DFT results

| crystal | space group | system | theory | remark | result | measured |
|---|---|---|---|---|---|---|
| orthorhombic NbTa2C3 | Immm, #71 | (001)-oriented surface, thickness t = 18.9 Å | PET-OMat-S (machine-learned potential) | - | specific surface energy 2.9 J/m² | - |
| cubic BAs | F-43m, #216 | - | PET-OMAD-S+D3(BJ) (machine-learned potential) | - | volume per atom 13 Å³/atom | volume = 13.63 Å³/atom (diffraction) |
| monoclinic AlInSc2N4 | P2/m, #10 | neutral V_{In} center, calculated in a cell of 32 atoms | DFT-r2SCAN | - | average nearest-neighbor outward relaxation at the defect site 0.056 Å; maximum host-atom displacement 0.123 Å | - |
| L12 Ni3Cu | - | - | DFT-PBE | doubtful: it includes the strain energy of another functional's geometry | enthalpy of mixing ΔH_mix with respect to pure Fm-3m copper and Fm-3m nickel 41.92 meV atom⁻¹ | - |
| W2Mo2SSe7 | P3m1 | neutral W-on-Mo antisite (site 2 of 2), 36-atom cell, from the pure elements | PBE+D3(BJ) | - | ΔEf 0.4 eV | - |
| tetragonal TiYGe | P4/nmm, #129 | (100)-oriented surface, thickness t = 4.0 Å | revPBE | - | DOS within ~0.2 eV of EF 1.740 states/eV per atom | - |
| monoclinic GaB2N2As | Cm, #8 | - | PET-MAD-S 1.6+D3(BJ) (machine-learned potential) | without LO-TO splitting | highest Γ-point phonon frequency 900 cm⁻¹ | - |
| monoclinic ordered Sn0.5Ge0.5O2 | Pc, #7 | - | DFT-r2SCAN | - | calculated maximum gap around the Fermi energy 3.259 eV; calculated energy of the lowest unoccupied state relative to the highest occupied state 3.259 eV | - |
| MgCd2ZnTe3Se | P1 | - | DFT-PBEsol | - | ΔEf -0.5 eV atom⁻¹ | - |
| Tl2SnCl6 | Fm-3m | (111) surface, 11.9 Å film | RPBE | - | calculated bandgap 2.7 eV | - |
| KMgAs | P63mc | Ag substituting for Mg, 1 in 8 | DFT-PBEsol | doubtful: the moment doesn't fit the electron count, so bands are partly filled on this k-mesh | cell spin magnetic moment 0.556 μ_B; largest atomic spin magnetic moment 0.068 μ_B | - |
| orthorhombic ordered PtGe0.5Si0.5 | Pmn21, #31 | (100)-oriented surface, thickness t = 3.7 Å | DFT-PBE | - | specific surface energy 0.8 J/m² | - |